SevenNet-l3i5 (machine-learned potential) predicts that BiBa2NbO6 (P4/mmm, #123) has a shear modulus (Hill average) of 55.78 GPa, a Young's modulus (Hill average) of 142.3 GPa, an elastic constant C11 of 229.0 GPa, an elastic constant C12 of 51.22 GPa, an elastic constant C13 of 49.08 GPa and an elastic constant C33 of 196.9 GPa.
PET-OMat-S (machine-learned potential) gives PbSnS2 (R-3m) a shear modulus (Hill average) of 26.52 GPa, a Young's modulus (Hill average) of 68.42 GPa, an elastic constant C11 of 87.76 GPa, an elastic constant C12 of 30.30 GPa, an elastic constant C13 of 44.27 GPa and an elastic constant C33 of 74.80 GPa.
MACE-MPA-0 (machine-learned potential) predicts that Co3Au3PdZn (P4mm, #99) has a shear modulus (Hill average) of 56.48 GPa, a Young's modulus (Hill average) of 150.9 GPa, an elastic constant C11 of 229.8 GPa, an elastic constant C12 of 98.36 GPa, an elastic constant C13 of 132.4 GPa and an elastic constant C33 of 195.3 GPa.
MACE-MPA-0 (machine-learned potential) gives bcc Ta a shear modulus (Hill average) of 34.27 GPa, a Young's modulus (Hill average) of 97.34 GPa, an elastic constant C11 of 240.6 GPa, an elastic constant C12 of 184.0 GPa, an elastic constant C44 of 38.95 GPa and a Poisson's ratio (Hill average) of 0.420. Experiment gives it a shear modulus of 69 GPa (bcc (A2)), a Young's modulus of 186.33 GPa (0.08 mm wire), a C11 of 263.9 GPa (bcc, single crystal), a C12 of 161 GPa (bcc, single crystal, 298 K), a C44 of 82.6 GPa (cubic, single crystal, 298 K) and a Poisson's ratio of 0.342 (bcc, 298 K).
optB88-vdW predicts that ZnTe (P6422, #181) has a shear modulus (Hill average) of 24.84 GPa, a Young's modulus (Hill average) of 63.39 GPa, a Poisson's ratio (Hill average) of 0.276, a longitudinal speed of sound in a polycrystal of 3.696 km/s, a transverse speed of sound in a polycrystal of 2.056 km/s and an elastic Debye temperature of 226.5 K. When ZnTe (F-43m) is measured, the shear modulus is 23.4 GPa, the Young's modulus is 61.1 GPa, the Poisson's ratio is 0.3 (isotropic average of measured elastic constants) and the longitudinal speed of sound is 3.8 km/s (298 K). When ZnTe (cubic, F-43m) is measured, the Debye temperature is 225 K (single crystal).
GFN1-xTB (tight binding) gives InB3N4 (P-43m, #215) a shear modulus (Hill average) of 123.7 GPa, a Young's modulus (Hill average) of 318.4 GPa, an elastic constant C11 of 382.6 GPa, an elastic constant C12 of 182.5 GPa, an elastic constant C44 of 142.6 GPa and a Poisson's ratio (Hill average) of 0.287.
LDA gives RbNiF3 (Pm-3m) a shear modulus (Hill average) of 51.85 GPa, a Young's modulus (Hill average) of 133.6 GPa, a highest zone-centre vibration of the computed cell of 458.6 cm⁻¹, a largest spin moment on one atom of 1.439 μB, a Poisson's ratio (Hill average) of 0.288 and a longitudinal speed of sound in a polycrystal of 5.686 km/s.
rev-vdW-DF2 predicts that tungstenite (WS2) (P63/mmc, #194) has a shear modulus (Hill average) of 43.59 GPa, a Young's modulus (Hill average) of 105.2 GPa, an energy relative to the R3m structure of -0.87 meV/atom and a Poisson's ratio (Hill average) of 0.206. In experiments on WS2 (P63/mmc), the Young's modulus is 302.4 GPa (monolayer).